Simulation summary

Q: What does vdW-DF2 give for Ba2Mg (space group I4/mmm)?
A: The density of states within about 0.2 eV of the Fermi level is 1.226 states/eV per atom and the mean Fermi velocity is 3.349 10⁵ m/s.

Task: estimate the evGW0@PBEsol result for HfPt4S10 (space group C2/m).
Answer: theoretical band gap 1.57 eV

Q: What does DFT-r2SCAN give for antipolar orthorhombic ZrO2?
A: The mean electronic relative permittivity is 5.082 and the long-wavelength refractive index (mean over directions) is 2.254.
When ZrO2 (phase not stated) is measured, the electronic permittivity is 4.84 and the refractive index is 2.1 (at 633 nm).

Q: What does MACE-MPA-0 (machine-learned potential) give for NaZr2N3 (space group P-3m1)?
A: The volume is 13.3 Å³/atom.

Q: What does DFT-HSE06 give for Au2Cu (space group P4/nmm)?
A: The theoretical band gap is 0.00 eV.

Q: What does PET-MAD-S 1.6 (machine-learned potential) give for CV2 (space group P-3m1) (+2.4% strain applied along the [11-20] axis)?
A: The lowest optical phonon at the zone centre (negative if imaginary) is 216.6 cm⁻¹.

Task: estimate the DFT-PBEsol result for ordered La2Se2.5S0.5 (space group P-1).
Answer: transverse speed of sound in a polycrystal 1.895 km/s and elastic Debye temperature 197.4 K

Task: estimate the HISS result for MgZn5 (space group P-62m) (remark: doubtful).
Answer: density of states within about 0.2 eV of the Fermi level 0.244 states/eV per atom

Q: What does MACE-MPA-0 (machine-learned potential) give for PtRhCu2 (space group Fm-3m)?
A: The formation energy is 0.01 eV/atom.

Q: What does optB88-vdW give for WVIr2 (space group P4/mmm)?
A: The formation energy is -0.39 eV/atom.

Task: estimate the DFT-HSE06 result for Ca2HfZrSbP3 (space group Pm) (+1% biaxial strain in the (001) plane, other dimensions held).
Answer: density of states within about 0.2 eV of the Fermi level 0.100 states/eV per atom, energy relative to the unstrained cell 2.547 meV/atom and mean in-plane stress, positive in tension 1.741 GPa

Task: estimate the MS-PBEl result for In3Ga2Al2P7 (space group R3m) (remark: doubtful: it includes the strain energy of another functional's geometry).
Answer: formation energy -0.38 eV/atom

Task: estimate the DFT-HSE06 result for ordered Mg0.2Hg0.4Zn0.4S (space group Imm2).
Answer: lattice constant a 3.993 Å, lattice constant b 3.997 Å, lattice constant c 28.55 Å, density 5.223 g/cm³ and mean distance to the nearest neighbour 2.439 Å

Task: estimate the SevenNet-0 (machine-learned potential) result for AgBiO2 (space group C2/m).
Answer: volume 19.0 Å³/atom

Q: What does rVV10 give for TaPt2S5Te (space group Cm)?
A: The bulk modulus is 44 GPa.

Q: What does DFT-r2SCAN give for ordered In0.25Ga0.75Sb0.75As0.25 (space group Cm)?
A: The volume is 28.8 Å³/atom.

Task: estimate the DFT (LDA) result for alpha-O (at 4.5 gigapascals) (remark: without LO-TO splitting).
Answer: highest zone-center phonon 1607 cm-1

Q: What does DFT-r2SCAN give for Pt5Al (space group P4/mmm)?
A: The lattice constant a is 2.795 Å, the lattice constant c is 11.47 Å, the density is 18.58 g/cm³ and the mean distance to the nearest neighbour is 2.690 Å.

Q: What does DFT-PBEsol give for Ir2CoAl4 (space group R-3m)?
A: The elastic constant C33 is 278.1 GPa, the elastic constant C44 is 63.65 GPa, the Poisson's ratio (Hill average) is 0.319, the longitudinal speed of sound in a polycrystal is 5.556 km/s, the transverse speed of sound in a polycrystal is 2.866 km/s and the elastic Debye temperature is 394.4 K.

Task: estimate the rVV10 result for Be4TeS3 (space group Pm).
Answer: lowest optical phonon at the zone centre (negative if imaginary) 96.01 cm⁻¹

Q: What does DFT-HSE06 give for SrCuO2 (space group Cmcm) (+1.2% shear strain between [010] and [001])?
A: The theoretical band gap is 0.00 eV.
Experimentally, unstrained SrCuO2 (Cmcm) has a band gap of 1.42 eV (single crystal, 300 K, polarized absorption).

Q: What does DFT-r2SCAN give for AcSBr (space group P4/nmm)?
A: The electron effective mass is 0.63 m_e.

Q: What does DFT-HSE06 give for PbSiS4 (space group I-4) (on the lattice of GeSiS4)?
A: The theoretical band gap is 2.01 eV.

Q: What does B1WC give for Al3P2As (space group Imm2)?
A: The theoretical band gap is 2.20 eV.

Task: estimate the OFR2 result for AgAlO2 (space group P63/mmc) ((0001) plane strained biaxially by -1%).
Answer: volume 10.8 Å³/atom
In the lab, unstrained AgAlO2 (P63/mmc) shows a volume of 11.09 Å³/atom (diffraction).

Q: What does LDA+U give for ZnSiN2 (space group P3m1)?
A: The theoretical band gap is 1.09 eV.

Q: What does DFT-r2SCAN give for Ti4GaSi (space group I422)?
A: The theoretical band gap is 0.00 eV.

Q: What does r²SCAN+D3(BJ)-ATM give for GaO (space group Imm2)?
A: The static dielectric constant is 7.6.

Task: estimate the HISS result for Cd3STe2 (space group P-3m1) (at the lattice parameters of Ca3STe2).
Answer: theoretical band gap 0.00 eV

Q: What does DFT-r2SCAN give for In5AsSb4 (space group I-4m2)?
A: The elastic constant C44 is 29.99 GPa, the Poisson's ratio (Hill average) is 0.283, the Vickers hardness (empirical estimate) is 3.481 GPa, the longitudinal speed of sound in a polycrystal is 3.699 km/s, the transverse speed of sound in a polycrystal is 2.034 km/s and the elastic Debye temperature is 208.7 K.

Task: estimate the HSE06+D3 result for LiH2I (space group Pmmn) (remark: without LO-TO splitting).
Answer: highest zone-center phonon 4355 cm-1

Task: estimate the PET-MAD-S 1.6 (machine-learned potential) result for ordered GeS0.5Te0.5 (space group Cm) ((001) plane strained biaxially by +0.5%) (remark: doubtful: it relaxed to a cell whose proportions differ from the given one's by over 8%).
Answer: volume 25.1 Å³/atom